Simulation summary

CmPt2 (Fd-3m), at 12 GPa
functional: N12
calculated band gap: 0.0 eV

KRbCd2Ir2Cl12 (C2)
functional: HSE06
calculated band gap: 3.8 eV

Pd2ZrPb3 (Fmm2)
functional: HSE06
calculated band gap: 0.0 eV

In5BAlN7 (R3m)
functional: r²SCAN
calculated band gap: 0.9 eV

Ag2CdSiSe3Te (Cm), at 1 GPa
functional: HSE06
calculated band gap: 1.3 eV

ScCr2Ge2 (I4/mmm), -1.5% biaxial strain in the (001) plane, other dimensions held
functional: HSEsol
calculated band gap: 0.0 eV

MgLa2NiIn (P4/mmm), [110], [001] shear strain component = +1.5%
functional: GGA-PBEsol
calculated band gap: 0.0 eV

Ga2ScB3N6 (P-62m), same cell size and shape as Ga2AlB3N6
functional: optB88-vdW
calculated band gap: 0.7 eV

TiB12 (Fm-3m)
functional: HSE06
calculated band gap: 0.0 eV

CuSnO2 (C2/m), -4.5% biaxial strain in the (010) plane, other dimensions held
functional: r2SCAN+D3(BJ)
remark: doubtful
calculated band gap: 0.4 eV

TaRu2Al5 (I4/mmm), at 6 GPa
functional: WC
calculated band gap: 0.0 eV

InAlPAs (P3m1)
functional: r²SCAN
calculated band gap: 1.3 eV

AuCu2Li (I-4m2), +0.8% biaxial strain in the (110) plane
functional: HSE06
calculated band gap: 0.0 eV

CH2ClI (Pna21), +1% biaxial strain in the (001) plane, other dimensions held
functional: PBE0
calculated band gap: 5.4 eV

HfMoSn2Se8 (C2/m), biaxially strained by -1.5% in the (010) plane
functional: HSE06
calculated band gap: 0.0 eV

CdZn6S7 (R3m)
functional: BEEF-vdW
calculated band gap: 1.7 eV

Ag2CuAlSe4 (I-4)
functional: mTASK
calculated band gap: 0.0 eV

Sn4Zn4Te3Se5 (Cm)
functional: BEEF-vdW
calculated band gap: 0.0 eV

Hf3S5Se (Cm), [010], [100] shear strain component = +0.75%
functional: GGA-PBEsol
calculated band gap: 0.8 eV
experiment: unstrained Hf3S5Se (alloy, P-3m1): band gap 1.73 eV (300 K, optical absorption edge)

CoTiRhSe4 (Cm)
functional: r²SCAN
remark: doubtful: the gap is so narrow that the bands may be crossed or inverted
calculated band gap: 0.1 eV

Fe7Ni (Pmmm)
functional: HSE06
calculated band gap: 0.0 eV

Sc2As2Se3Te3 (Pm), at 4 GPa
functional: GW (G₀W₀@HSE06)
calculated band gap: 0.5 eV

Sc2ZnSnN4 (Pm)
functional: mBEEF
calculated band gap: 1.1 eV

Sn5S2Se2Te (R3m), (10-10)-plane biaxial strain: +1.6%, cell clamped out of plane
functional: GW (G₀W₀@r2SCAN)
calculated band gap: 0.2 eV

ordered Ga0.5Sc0.5N (P-3m1)
functional: HSE06+D3
calculated band gap: 3.2 eV

PdAuIn (I4mm), uniaxially strained by -1.5% along [001]
functional: LDA
calculated band gap: 0.0 eV

K2CdGe (Cmcm), at 2 GPa
functional: AM05
remark: doubtful: the gap is so narrow that the bands may be crossed or inverted
calculated band gap: 0.0 eV

MnGaAl3 (Imma), +1.5% biaxial strain in the (001) plane
functional: PBEsol+DMFT
calculated band gap: 0.0 eV

Ir3Se2Te4 (C2/m)
functional: HSE06
calculated band gap: 0.0 eV

Ta4FeIr3 (I4/mmm)
functional: HSE06
calculated band gap: 0.0 eV

Ba6SSe3Te2 (C2/m)
functional: WC
calculated band gap: 2.0 eV

Rb2GeClBr5 (I4mm), biaxially strained by +1.6% in the (001) plane
functional: MGGAC
calculated band gap: 2.0 eV